{"compound": "CsCu2Br3", "space_group": "Cmcm", "method": "PBE+D3", "remark": "doubtful: it relaxed to a cell whose proportions differ from the given one's by over 8%", "computed energy gap [eV]": 1.50, "measured": "optical gap = 3.89 eV (powder, photoluminescence excitation peak at room temperature)"}
{"compound": "orthorhombic ordered In0.25Ga0.25Al0.5Sb", "space_group": "Pmm2", "method": "PET-OMAD-S (machine-learned potential)", "E_form [eV/atom]": -0.10}
{"compound": "Pb3ZrTi2O9", "space_group": "Cmmm", "method": "DFT (LDA)", "E_form [eV/atom]": -2.75}
{"compound": "orthorhombic Zr2Ti2CrN5", "space_group": "Immm", "system": "uniaxially strained by +1.5% along [100]", "method": "DFT-PBEsol", "electronic density of states near the Fermi level (within about 0.2 eV) [states/eV per atom]": 0.400, "spin polarisation in the vicinity of the Fermi level [%]": 4.70, "largest atomic spin magnetic moment [Bohr magnetons]": 2.494, "strain energy [meV/atom]": 2.829, "uniaxial stress (tension positive) [GPa]": 5.926}
{"compound": "cubic ScSe", "space_group": "Fm-3m", "system": "fixed ScS cell", "method": "DFT-PBEsol", "mean NN distance [Å]": 2.572, "average Se-site bond length (6 nearest neighbors) [Å]": 2.572}
{"compound": "hexagonal CaGa2P2", "space_group": "P63/mmc", "system": "external pressure of 1 GPa", "method": "HSE06@PBE", "computed minimum direct energy gap [eV]": 1.453}
{"compound": "hexagonal FeTe", "space_group": "P63/mmc", "system": "relaxed from Pnma", "method": "SevenNet-0 (machine-learned potential)", "E_form [eV/atom]": -0.02}
{"compound": "monoclinic B8N7P", "space_group": "Pm", "system": "uniaxially strained by +1.6% along [010]", "method": "DFT-PBEsol", "mean atomic volume [Å^3/atom]": 6.6}
{"compound": "rock-salt AlN", "method": "B3LYP", "computed minimum direct energy gap [eV]": 7.456, "measured": "AlN (F-43m): smallest direct gap = 5.93 eV (film, spectroscopic ellipsometry)"}
{"compound": "WSSe", "system": "two-dimensional (2D) nanosheet, +1% equibiaxial in-plane strain", "method": "Stillinger-Weber (force field)", "strain energy [meV/atom]": 2.802, "average in-plane stress σ_2D (+ tensile, − compressive) [N/m]": 1.476}
{"compound": "monoclinic IrRhCo2", "space_group": "Cm", "system": "uniaxially strained by +1% along [010]", "method": "PET-OMat-S (machine-learned potential)", "mean atomic volume [Å^3/atom]": 12.7}
{"compound": "GeSi7", "space_group": "R3m", "method": "GFN1-xTB (tight binding)", "computed energy gap [eV]": 0.48}
{"compound": "MoS2", "system": "two-dimensional (2D) nanosheet, +2.4% equibiaxial in-plane strain", "method": "non-SCC DFTB+LJ (tight binding)", "computed minimum direct energy gap [eV]": 1.350}
{"compound": "monoclinic HfSnS4", "space_group": "C2/m", "method": "rev-vdW-DF2", "E_form [eV/atom]": -1.06}
{"compound": "rhombohedral ordered In0.2Ga0.4Al0.4Sb", "space_group": "R3m", "system": "under biaxial strain of -1% in the (0001) plane", "method": "DFT-PBE", "strain energy [meV/atom]": 2.044, "avg. in-plane stress (+ = tension) [GPa]": -1.030}
{"compound": "trigonal GeMo3C3Sn", "space_group": "P3m1", "system": "external pressure of 10 GPa", "method": "DFT-PBE", "electronic density of states near the Fermi level (within about 0.2 eV) [states/eV per atom]": 0.535}
{"compound": "monoclinic TaSbO5", "space_group": "Pm", "system": "+3.6% strain along the [010] axis, no transverse cell relaxation", "method": "DFT-PBE", "strain energy [meV/atom]": 30.50, "uniaxial stress (tension positive) [GPa]": 18.87}
{"compound": "orthorhombic Ge5Si", "space_group": "Imm2", "system": "under biaxial strain of +1% in the (001) plane", "method": "SevenNet-0 (machine-learned potential)", "remark": "without LO-TO splitting", "maximum zone-center phonon frequency (no LO-TO splitting) [cm^-1]": 304}
{"compound": "monoclinic MnCl2", "space_group": "C2/m", "system": "under biaxial strain of -1.2% in the (001) plane", "method": "DFT (LDA)", "largest atomic spin magnetic moment [Bohr magnetons]": 4.249, "strain energy [meV/atom]": 1.484, "avg. in-plane stress (+ = tension) [GPa]": -1.006}
{"compound": "Cd2HgZnS4", "space_group": "P3m1", "method": "DFT-r2SCAN", "computed minimum direct energy gap [eV]": 1.058}
{"compound": "hexagonal Li3As", "space_group": "P63/mmc", "method": "SCAN", "mean atomic volume [Å^3/atom]": 16.0, "measured": "volume = 16.27 Å³/atom (diffraction)"}
{"compound": "tetragonal Hf2TiSiO8", "space_group": "I-4m2", "method": "DFT-PBEsol", "lowest zone-center optical phonon frequency (negative if imaginary) [cm^-1]": 112.4, "relative permittivity ε_r (electronic contribution, averaged over directions)": 4.508, "zero-frequency electronic refractive index (directional average)": 2.123, "Δn (n_e − n_o)": 0.155}
{"compound": "trigonal ordered Sn0.5Si0.5O2", "space_group": "P321", "method": "rigid-ion Morse (force field)", "mean atomic volume [Å^3/atom]": 20.2}
{"compound": "rhombohedral ordered In1.5Ga0.5O3", "space_group": "R3", "system": "under biaxial strain of +2.4% in the (11-20) plane", "method": "PBEsol+D3(BJ)", "computed minimum direct energy gap [eV]": 1.155}